Simulation summary

delafossite CuYO2 [#166] (+3% biaxial strain in the (0001) plane, other dimensions held) was studied in AM05, where its computed VBM–CBM gap equals 2.5 eV. Measurements on unstrained CuYO2 (phase not stated) find an optical gap of 3.5 eV.
Al8PAs5Sb2 [R3m] (+1% biaxial strain in the (11-20) plane) was studied in hybrid DFT (HSE06), where its computed VBM–CBM gap equals 1.1 eV.
Within OFR2, Zn4Mg6Sr [#187] is found to have a computed VBM–CBM gap of 0.0 eV.
Pd4Ag5 [Immm] (-1.5% biaxial strain in the (100) plane) was studied in hybrid DFT (HSE06), where its computed VBM–CBM gap equals 0.0 eV.
Within HSE03, Ruddlesden-Popper TiSr2O4 [#139] (+4.5% uniaxial strain along [110], other dimensions held) is found to have a computed VBM–CBM gap of 3.0 eV. When unstrained TiSr2O4 (I4/mmm) is measured, the band gap is 3.52 eV (powder, 295 K, diffuse reflectance).
HfTiSe4 [C2] was studied in HSEsol (remark: doubtful: the cells may differ in a second way, such as a distortion that only some of them made, so their differences needn't come from the stated change), where its computed VBM–CBM gap equals 0.5 eV.
RhPtAl2 [Fm-3m] was studied in DFT (r2SCAN), where its computed VBM–CBM gap equals 0.0 eV.
Within HSE03, C6H6IP [#11] (-1.6% uniaxial strain along [010]) is found to have a computed VBM–CBM gap of 3.3 eV.
Within DFT (PBEsol), FeCo [R-3m] is found to have a computed VBM–CBM gap of 0.0 eV. When FeCo (phase not stated) is measured, the band gap is 0 eV (metallic, no gap).
Ni5Ru [#38] (+2.4% biaxial strain in the (010) plane) was studied in DFT (PBEsol), where its computed VBM–CBM gap equals 0.0 eV.
C6H12 [#14] (at 1 GPa) was studied in vdW-DF-cx, where its computed VBM–CBM gap equals 6.9 eV.
In3SiN [#63] was studied in DFT (PBEsol), where its computed VBM–CBM gap equals 0.0 eV.
YCoIr4 [Cmmm] (at 2.5 GPa) was studied in DFT (PBEsol), where its computed VBM–CBM gap equals 0.0 eV.
Ni3CrTe4 [#160] (spins 120° spiral) was studied in hybrid DFT (HSE06), where its computed VBM–CBM gap equals 0.0 eV.
Within OFR2, AlRhMnNb [#216] is found to have a computed VBM–CBM gap of 0.0 eV.
Within PBE0@PBE, otavite (CdCO3) [R-3c] is found to have a computed VBM–CBM gap of 5.5 eV.
Sn2Ga6Cu3Ca3Si [#5] (at 6 GPa) was studied in DFT (r2SCAN), where its computed VBM–CBM gap equals 0.0 eV.
Within DFT (PBEsol), Mn2Sc [#227] (on the lattice of ScOs2) is found to have a computed VBM–CBM gap of 0.0 eV.
Within vdW-DF-cx, Al2YLaO6 [#123] is found to have a computed VBM–CBM gap of 3.1 eV.
Within optB86b-vdW, CClN [#107] (at 4 GPa) is found to have a computed VBM–CBM gap of 4.3 eV.
Within vdW-DF3-opt1, GaKSe2 [#122] (on the lattice of KInSe2) (remark: doubtful: it relaxed to a cell whose proportions differ from the given one's by over 8%) is found to have a computed VBM–CBM gap of 1.4 eV.
Sn3In5AuAg3 [#8] was studied in HSE03, where its computed VBM–CBM gap equals 0.0 eV.
Within B3PW91, CuYBaTe3 [#63] is found to have a computed VBM–CBM gap of 1.7 eV.
SnGe3Se3Te [#6] (-1.2% biaxial strain in the (001) plane) was studied in PBE0@PBE, where its computed VBM–CBM gap equals 1.4 eV.